[HSE06@PBE] ilmenite lithium niobate: theoretical direct band gap = 5.894 eV [experimental value: LiNbO3 (R3c): smallest direct gap = 4.12 eV (optical absorption)]
[r2SCAN] Ag (Fm-3m): second-order elastic constant C44 = 45.45 GPa, Voigt-Reuss-Hill Poisson ratio ν_VRH = 0.370, polycrystalline longitudinal sound velocity = 3.728 km s⁻¹, transverse acoustic velocity v_T in polycrystalline form = 1.695 km s⁻¹, θ_D from the mean sound velocity = 220.0 K [experimental value: C44 = 44.3 GPa (single crystal, 293 K, ultrasonic), Poisson's ratio = 0.37 (fcc, annealed), longitudinal speed of sound = 3600 m/s (typical value), transverse speed of sound = 1590 m/s (from measured elastic properties), Debye temperature = 215 K (representative value)]
[r2SCAN] Sr2PbSnO6 (Fm-3m): volume = 14.3 Å^3/atom
[PBE] ordered CdS0.5Se0.5 (No. 8) (remark: doubtful: it includes the strain energy of another functional's geometry): formation energy from the elements = -0.64 eV per atom